DFT results

Calculations on Cs2PdSb2 (space group Cmcm) with DFT (PBE) yield a cell volume per atom of 41.2 Å³/atom. Calculations on orthorhombic TlCdPtSr5 (space group Ima2) with r2SCAN meta-GGA yield a crystallographic density Dx of 5.52 g/cc, an energy of cohesion of 2.72 eV atom⁻¹ and an electronic density of states at the Fermi level N(EF) of 0.649 per eV per atom. Calculations on YNi2Si2 (space group I4/mmm) with r2SCAN meta-GGA yield a cell volume per atom of 14.8 Å³/atom. When it is measured, the volume is 14.97 Å³/atom (diffraction). With DD-r2SCANH, we obtain for ferruccite (NaBF4) (space group Cmcm) a calculated bandgap energy of 15.48 eV. Calculations on BaC2O4 (space group I4/mcm) with PBE0 yield a calculated smallest direct band-gap energy Eg,dir of 5.94 eV, a crystallographic density Dx of 3.79 g/cc and a decomposition energy (negative if stable) of 108 meV/atom. With r2SCAN meta-GGA, we obtain for tetragonal ReWTa (space group P4mm) an incompressibility of 305 GPa. Calculations on cubic bismuth trifluoride (BiF3) (space group Fm-3m) (compare: structure) with RPBE yield a V_RPBE of 12.59 Å³/atom and a RPBE enthalpy of formation ΔHf at 0 K of -1.982 eV atom⁻¹. In the lab, it shows a volume of 12.10 Å³/atom (295 K, diffraction) and a formation enthalpy of -904 kJ/mol (cubic). With r2SCAN meta-GGA, we obtain for CsNp2O7 (space group P21) a formation energy from the elements of -2.73 eV atom⁻¹. Calculations on Li3MoCl6 (space group R3m) with r2SCAN+D4 yield a crystallographic density Dx of 2.57 g/cc and a decomposition energy (negative if stable) of 58 meV/atom. Calculations on tetragonal CuNpPO (space group P4/nmm) with DFT (PBE) yield a crystallographic density Dx of 9.88 g/cc, a decomposition energy (negative if stable) of -33 meV/atom, an energy of cohesion of 5.35 eV atom⁻¹ and an electronic density of states at the Fermi level N(EF) of 1.33 per eV per atom. With r2SCAN+D4, we obtain for monoclinic Nb2I7Cl (space group Cc) a formation energy from the elements of -0.71 eV atom⁻¹. Calculations on RbCoO2 (space group P4/nmm) with r2SCAN+U yield a cell volume per atom of 15.4 Å³/atom. Calculations on AgInS2 (space group R-3m) with a fit to the RPA's screening (on r2SCAN's bands) yield a range-separation parameter μ of 1.34 Å⁻¹. Calculations on orthorhombic silver tantalate (AgTaO3) (space group Cmcm) with HSE06 hybrid DFT yield a calculated bandgap energy of 3.74 eV. With r2SCAN+rVV10, we obtain for PuSbTe (space group P4/nmm) a formation energy from the elements of -1.14 eV atom⁻¹. With r2SCAN+rVV10, we obtain for hexagonal hafnium trichloride (HfCl3) (space group P-62m) a magnetic moment of 0.00 μB/atom. Calculations on tetragonal Ir2Li5P (space group P4/mmm) (no spin) with r2SCAN meta-GGA yield a cell volume per atom of 13.3 Å³/atom. With HSE06 hybrid DFT, we obtain for tetragonal NaCsS (space group P4/nmm) a calculated bandgap energy of 3.47 eV. Calculations on cubic Sr3KGeCl3 (space group I4132) with HSEsol yield a magnetic moment of 0.00 μB/atom. With DFT (PBE), we obtain for tetragonal ZnHo2BaO5 (space group I4/mcm) (remark: 4f moments left out) a magnetic moment of 0.00 μB/atom. Calculations on β-silver tetraiodomercurate with r2SCAN meta-GGA yield a magnetic moment of 0.00 μB/atom. With r2SCAN meta-GGA, we obtain for cubic ZnSc6SiO2 (space group Fm-3m) a magnetic moment of 0.00 μB/atom. With r2SCAN meta-GGA, we obtain for Tl2MoO4 (space group C2) a cell volume per atom of 19.5 Å³/atom. When Tl2MoO4 (P-3m1) is measured, the volume is 19.68 Å³/atom (350 K, diffraction). With DFT (PBE), we obtain for orthorhombic GaPdTm (space group Pnma) a crystallographic density Dx of 9.90 g/cc, a decomposition energy (negative if stable) of -51 meV/atom and an electronic density of states at the Fermi level N(EF) of 0.54 per eV per atom.